Simulation summary

YCuOS (space group R-3m, no. 166) was studied in GGA-PBEsol, where its Debye temperature (elastic) equals 429.5 K.
half-Heusler TiIrAs (under 2 GPa) was studied in mBEEF, where its calculated direct band gap equals 0.966 eV.
Within r²SCAN, Pd3CuAg2O6 (space group P2/m, no. 10) is found to have an E_form of -0.48 eV atom⁻¹.
Experiment gives unstrained ZnS (10-layer polytype, P63mc) a volume of 19.76 Å³/atom (diffraction). Within DFT-LDA, 10H-ZnS (space group P6_3mc, no. 186) (-1.6% biaxial strain parallel to (0001)) is found to have a cell volume per atom of 18.3 Å3/atom.
Within SevenNet-0 (machine-learned potential), Li2Hg2PSb (space group R3m, no. 160) (remark: doubtful: it relaxed to a cell whose proportions differ from the given one's by over 8%) is found to have a bulk modulus of 38 GPa.
Within mBEEF, Ru3Zn2Si (space group P2/m, no. 10) is found to have a cell volume per atom of 12.9 Å3/atom.
InGa2N2As (space group P3m1, no. 156) (+1.2% biaxial strain parallel to (10-10)) was studied in HISS, where its calculated band-gap energy equals 0.00 eV.
Within r²SCAN, Ni3Pd (space group I4/mmm, no. 139) is found to have a density of electronic states g(E) within roughly 0.2 eV on either side of the Fermi level of 1.272 states/eV per atom, a Fermi-surface average of vF of 2.803 10⁵ m/s, a spin polarization near the Fermi level of -78.33 % and a largest local spin magnetic moment μ_spin of 0.858 Bohr magnetons.
Within PBEsol+DMFT, ScTiFe4 (space group F-43m) is found to have a max. long-lived d moment (PM state) of 0.991 Bohr magnetons, a largest unscreened (instantaneous) d-shell local moment of 2.045 Bohr magnetons and a quasiparticle mass enhancement of 2.297.
HfTi2IrAu2Al3 (space group Amm2) was studied in GGA-PBEsol, where its electron-phonon resistivity at 300 K equals 78.8 μΩ·cm.
Within GGA-PBEsol, Ca2YS3 (space group P-3m1, no. 164) (remark: without LO-TO splitting) is found to have a maximum zone-center phonon frequency (no LO-TO splitting) of 307 cm-1.
Sr2Sc2O5 (space group C2/m, no. 12) was studied in GGA-PBEsol, where its E_form equals -3.23 eV atom⁻¹.
Zn2Hf2SO5 (space group P1, no. 1) was studied in r²SCAN, where its theoretical density equals 7.724 g/cm3, its average nearest-neighbor distance equals 2.043 Å, its unit cell dimension a equals 5.329 Å, its b-axis length equals 5.524 Å, its cell parameter along the c axis equals 5.666 Å and its average distance between O and its 4 nearest neighbours equals 2.198 Å.
Within GGA-PBEsol, Ba4In2AlGaO10 (space group Imm2) is found to have an orientationally averaged electronic relative permittivity εr,∞ of 4.256 and a directionally averaged long-wavelength refractive index of 2.063.
orthorhombic VIr was studied in SG4, where its Fermi-surface average of vF equals 2.733 10⁵ m/s.
MoPt5 (space group Cmmm, no. 65) was studied in SevenNet-0 (machine-learned potential), where its bulk modulus equals 241 GPa.
Within AM05, ZrZn6 (space group Fm-3m, no. 225) (remark: doubtful) is found to have a density of electronic states g(E) within roughly 0.2 eV on either side of the Fermi level of 0.929 states/eV per atom.
Mg3Pd6AgAu2 (space group C2/m) was studied in PET-OMAD-S (machine-learned potential), where its cell volume per atom equals 15.5 Å3/atom.
enargite-type Cu3PS4 (-1.6% biaxial strain parallel to (001)) was studied in GGA-PBEsol (remark: doubtful), where its orientationally averaged electronic relative permittivity εr,∞ equals 10.22 and its directionally averaged long-wavelength refractive index equals 3.196.
BaPdTe (space group F-43m) (on the lattice of CaPdTe) was studied in PET-OMat-S (machine-learned potential), where its frequency of the lowest Γ-point optical mode (negative values denote imaginary frequencies) equals 115.3 cm-1.
Rb2Li2CaZnSe4 (space group C222, no. 21) (applied [010]–[001] shear of +1.12%) was studied in r²SCAN (remark: without LO-TO splitting), where its maximum zone-center phonon frequency (no LO-TO splitting) equals 400 cm-1.
KInGe (space group P-6m2, no. 187) was studied in r²SCAN, where its E_form equals -0.23 eV atom⁻¹.
In3P2As (space group P-3m1, no. 164) (+1% [0001] uniaxial strain, lateral dimensions fixed) was studied in GGA-PBEsol, where its density of electronic states g(E) within roughly 0.2 eV on either side of the Fermi level equals 0.478 states/eV per atom, its intraband plasma frequency ωp (isotropic average) equals 6.183 eV, its in-plane Drude plasma frequency equals 6.200 eV, its intraband plasma energy for polarisation parallel to the c axis equals 6.149 eV, its directionally averaged resistivity–mean free path product equals 10.91 10⁻¹⁶ Ω m² and its bulk resistivity × MFP, basal plane equals 11.01 10⁻¹⁶ Ω m².
Within r²SCAN, Cs4KClI4 (space group Immm) is found to have a cell volume per atom of 53.4 Å3/atom.
TiNbMo3 (space group R3m, no. 160) was studied in OFR2, where its cell volume per atom equals 15.9 Å3/atom.
Within optB88-vdW, breithauptite (NiSb) is found to have a frequency of the lowest Γ-point optical mode (negative values denote imaginary frequencies) of 119.9 cm-1.
CeCo2P2 (space group I4/mmm, no. 139) was studied in GGA-PBEsol (remark: doubtful), where its cell volume per atom equals 13.8 Å3/atom.
Cu2GaAsSe4 (space group I-42m, no. 121) was studied in mBEEF (remark: doubtful: the gap is so narrow that the bands may be inverted), where its electron band mass equals 0.51 m_0.
Within vdW-DF-cx, Ba2GeO4 (space group Ama2, no. 40) is found to have a cell volume per atom of 17.7 Å3/atom.
Within HSE, SrNi2Si2 (space group I4/mmm) (-1.2% biaxial strain in the (001) plane) is found to have a density of electronic states g(E) within roughly 0.2 eV on either side of the Fermi level of 0.417 states/eV per atom, an E(ε) − E(0) of 3.330 meV/atom and a mean in-plane normal stress in the tension-positive convention of -2.283 GPa.
Within DFT-LDA, SnGe8Pb3 (space group Pmm2, no. 25) (under 1 GPa) is found to have a cell volume per atom of 27.1 Å3/atom.
Within r²SCAN, K2LiScI2Br4 (space group I4/m) (-0.75% biaxial strain in the (110) plane) is found to have an E(ε) − E(0) of 0.391 meV/atom and a mean in-plane normal stress in the tension-positive convention of -0.265 GPa.